First-principles data

| Compound | Space group | System | Functional | Average volume per atom [A^3/atom] | observed |
|---|---|---|---|---|---|
| Al₂Ba | Fd-3m | - | r²SCAN | 25.6 | - |
| NaN₃ (sodium azide) | R-3m | - | r2SCAN+rVV10 | 14.0 | - |
| LaAgC | P21/c | no spin | r2SCAN+rVV10 | 20.4 | - |
| ordered chalcopyrite zinc tin phosphide | - | - | r2SCAN+rVV10 | 22.4 | - |
| Al₂CaLiPt₂ | P-3m1 | - | r2SCAN+rVV10 | 17.9 | - |
| Cu₂GeI₄ | P2/m | - | optB86b-vdW | 30.6 | - |
| orthorhombic lanthanum indate | Pnma | - | r²SCAN | 14.1 | volume = 13.97 Å³/atom (295 K, diffraction) |
| F₃HgK | Pmma | - | r²SCAN | 16.5 | F3HgK (Cmmm): volume = 17.15 Å³/atom (diffraction) |